First-principles data

PET-OMat-S (machine-learned potential) gives Al$_3$N$_2$P (#44) (+1.6% equibiaxial strain in (001)) an atomic volume of 13.5 A^3/atom. r2SCAN gives m-ZrO$_2$ (uniaxially strained by -3.6% along [010]) an atomic volume of 11.7 A^3/atom. Experiment gives unstrained ZrO2 (P21/c) a volume of 11.70 Å³/atom (diffraction). PBEsol predicts that CsK2YNb2O8 (P-3m1) has an atomic volume of 18.2 A^3/atom. PET-OMAD-S (machine-learned potential) predicts that Ga$_4$InN$_2$As$_3$ (#160) (remark: without LO-TO splitting) has a highest Γ-point phonon frequency of 594 cm-1. PBEsol predicts that Si$_2$CN$_4$ (#41) (uniaxially strained by +1.2% along [100]) has a strain energy per atom of 0.797 meV atom⁻¹ and a uniaxial stress (tension positive) of 1.607 GPa. PET-OMat-S+D3(BJ) (machine-learned potential) gives Au$_2$InAsS$_4$ (#1) an atomic volume of 23.7 A^3/atom. r2SCAN gives ScGd$_3$O (#221) (-1.2% equibiaxial strain in (001)) (remark: not the ground state) a lowest optical phonon frequency at Γ (imaginary shown as negative) of 85.27 cm-1. PBEsol predicts that Al$_6$AuCa (#123) has a computed band gap of 0.00 eV. PBEsol predicts that Cs$_2$SCl$_6$ (#225) has an atomic volume of 29.1 A^3/atom. PET-MAD-S 1.6 (machine-learned potential) predicts that AlV$_2$ (#139) has a lowest optical phonon frequency at Γ (imaginary shown as negative) of 225.9 cm-1. GW (G0W0 from r2SCAN) gives ordered Ga$_{0.25}$Al$_{0.75}$N (#115) a computed band gap of 4.74 eV. Experimentally, Ga0.25Al0.75N (alloy, P63mc) has a band gap of 5.2 eV (film, doped, 295 K, photoluminescence). r2SCAN gives SnHgAsSb (#24) (cell parameters taken from CdSnAsSb) a computed band gap of 0.00 eV.